Simulation summary

With HSEsol, we obtain for Fe2CoNi3(11-20) surface (space group P-3m1) (3.7 Å film) (remark: doubtful: the cells may be in different spin or electronic states, so their differences needn't come from the stated change) a DOS within ~0.2 eV of EF of 0.213 states/eV per atom, a near-EF spin polarization of -15.68 % and a maximum local spin moment of 3.326 μ_B.
With PBEsol, we obtain for Nb2WRuO8 (space group Cmmm) a volume of 11.2 Å³/atom.
With MACE-MPA-0 (machine-learned potential), we obtain for Hf2Ti2MoIr3 (space group F222) a ΔH_mix relative to Ti4MoIr3 (I4/mmm) and Hf4MoIr3 (I4/mmm) of 40.30 meV atom⁻¹.
Calculations on the (100) surface of Sr5S4Se (space group C2/m) (12.3 Å film) with HSEsol yield a calculated electronic band gap of 1.68 eV.
Calculations on SrRuO3 (space group Imma) with OFR2 yield a DOS within ~0.4 eV of EF of 0.412 states/eV per atom, a near-EF spin polarization of -40.62 % and a maximum local spin moment of 1.359 μ_B. As measured, SrRuO3 (Pnma) has an ordered moment of 1.4 μB (for Ru, neutron powder diffraction).
Calculations on Sr2NbO4 (space group I4/mmm) with PBEsol yield a C33 of 240.0 GPa, a C44 of 55.36 GPa, a polycrystalline Poisson's ratio ν (Hill average) of 0.301, a vL (polycrystal) of 6.396 km/s, an aggregate shear-wave velocity VS of 3.411 km/s and an elastic-constant Debye temperature TD of 466.9 K.
Calculations on the neutral point defect Nb_Au in Nb4AuZnC2 (space group P-6m2) (32-atom cell) with r2SCAN+rVV10+SOC yield a DOS within ~0.4 eV of EF of 0.531 states/eV per atom.
With vdW-DF3-opt2, we obtain for the point defect Au_In in rock-salt InTe (1 in 16) a DOS within ~0.4 eV of EF of 0.412 states/eV per atom.
With AM05, we obtain for LiLuSTe(11-20) surface (space group P3m1) (8.2 Å film) an ionization potential (IP) of 5.02 eV.
With HSE06, we obtain for La8AgGa2 (space group C2/m) a DOS within ~0.4 eV of EF of 0.838 states/eV per atom.
Calculations on the neutral point defect Si_Sn (next to 1 C) in Sn2Si4C3Ge3 (space group P1) (24-atom cell) with r2SCAN yield a maximum host-atom displacement of 0.241 Å.
With r2SCAN, we obtain for the point defect As_Ti in Sn2TiO4 (space group P4_2/mbc) (1 in 4) a substitution energy E_sub of 7.35 eV.
Calculations on Ti4CoBi2 (space group I4/mcm) with HSE06 yield a calculated electronic band gap of 0.00 eV.
With rev-vdW-DF2, we obtain for the point defect In_Sn (6-fold site) in Sn4SbP2 (space group R-3m) (1 in 16) (remark: doubtful: it includes the strain energy of another functional's geometry) a substitution energy E_sub of -0.06 eV.
Calculations on the point defect Bi_Ge in SnPtGe (space group F-43m) (1 in 8) with PET-OMAD-S (machine-learned potential) yield a substitution energy E_sub of 0.45 eV.
Calculations on Ag substituting for Fe (site 1 of 4) in Fe4Co7Pt3 (space group P4mm) (25% Ag) with HSE12s (remark: doubtful: the cell isn't fully relaxed) yield a DOS within ~0.4 eV of EF of 0.276 states/eV per atom, a near-EF spin polarization of -24.02 %, a total spin moment ms of the cell of 25.95 μ_B and a maximum local spin moment of 3.552 μ_B.
Calculations on the neutral point defect Si_Ge (site 3 of 6) in Ge3Si (space group R3m) (72-atom cell, Ge-rich) with r2SCAN+SOC (remark: doubtful: it includes the strain energy of another functional's geometry) yield an E_form of -0.07 eV.
With r2SCAN+D3(BJ), we obtain for the neutral point defect v_Ta (site 2 of 2) in Ta4VN5 (space group P-6m2) (40-atom cell, from the pure elements) an E_form of 4.05 eV.
Calculations on the neutral point defect V_Zn in LaZnSi (space group P6_3/mmc) (24-atom cell, from the pure elements) with PET-MAD-S 1.6 (machine-learned potential) yield an E_form of 1.07 eV.
With HSE06, we obtain for the point defect Br_Se in Ge4SeTe3 (space group Pm) (1 in 4) (remark: doubtful: it includes the strain energy of another functional's geometry) a substitution energy E_sub of 0.88 eV.
Calculations on ScAu3 (space group Pmmn) with PET-OMat-S (machine-learned potential) yield a G_VRH of 38.02 GPa, a modulus of elasticity (Hill average) of 103.1 GPa, a polycrystalline Poisson's ratio ν (Hill average) of 0.355, a vL (polycrystal) of 3.431 km/s, an aggregate shear-wave velocity VS of 1.625 km/s and an elastic-constant Debye temperature TD of 206.5 K.
With WC, we obtain for the point defect Au_Pt in BaSrPt (space group F-43m) (1 in 8) (remark: doubtful) a total spin moment ms of the cell of 0.087 μ_B and a maximum local spin moment of 0.001 μ_B.
With PET-OMat-S (machine-learned potential), we obtain for Fe substituting for In in CuInTe2 (space group I-42d) (1 in 8) a substitution energy E_sub of 1.39 eV.
With HSE06, we obtain for the (11-20) surface of SrPuO4 (space group R-3m) (7.8 Å film) (remark: doubtful) an EA of 3.91 eV.
With HSE06, we obtain for RhAl8(1 0 0) surface (space group I4/mmm) (8.4 Å film) (remark: doubtful: it includes the strain energy of another functional's geometry) a surface energy per unit area of 1.06 J/m2.
Calculations on Y2CuAs2(11-20) surface (space group P6_3/mmc) (8.1 Å film) with SOGGA (remark: doubtful: it includes the strain energy of another functional's geometry) yield a surface energy per unit area of 1.53 J/m2.
With SCAN+rVV10, we obtain for the point defect Cd_Al in TaCo2Al (space group Fm-3m) (1 in 8) a DOS within ~0.4 eV of EF of 0.249 states/eV per atom, a total spin moment ms of the cell of 15 μ_B and a maximum local spin moment of 1.122 μ_B.
With HSE06, we obtain for La2OSe2 (space group Cmc21) a calculated electronic band gap of 2.85 eV.
With LDA, we obtain for Ag7Al(1 0 0) surface (space group I4/mmm) (4.0 Å film) (remark: doubtful: it includes the strain energy of another functional's geometry) a surface energy per unit area of 1.45 J/m2.
Calculations on CsRb2Ag3P2 (space group R-3m) with LDA yield a hole conductivity effective mass (directional harmonic mean) of 0.461 mₑ.
Calculations on Pd5Ag4 (space group I4/mmm) with HSE06 yield a calculated electronic band gap of 0.00 eV.
Calculations on Rb2MgCl2I2(1 0 0) surface (space group I4/mmm) (5.1 Å film) with HSE06 yield an EA of 1.81 eV.